La3V2N6 (I4/mmm): theory against experiment

Lattice constant a: calculated: DFT (r2SCAN) 3.901 Å | lab: 3.905 Å (diffraction)
Volume: calculated: PET-OMat-S (machine-learned potential) 13.95 Å³/atom; PET-MAD-S 1.6 (machine-learned potential) 13.75 Å³/atom; DFT (PBEsol) 13.46 Å³/atom; DFT (r2SCAN) 13.83 Å³/atom; DFT (PBE) 13.92 Å³/atom | lab: 14.01 Å³/atom (diffraction)
Lattice constant c: calculated: DFT (r2SCAN) 19.99 Å | lab: 20.215 Å (diffraction)